First-principles data

- ordered Ga₀.₇₅Al₀.₂₅N (Cm): DFT-HSE06 calculated least direct gap 3.73 eV, calculated band gap with spin-orbit coupling 3.73 eV [measured: Ga0.75Al0.25N (alloy, P63mc): band gap 3.95 eV (film, 106 nm, 300 K, spectroscopic ellipsometry)]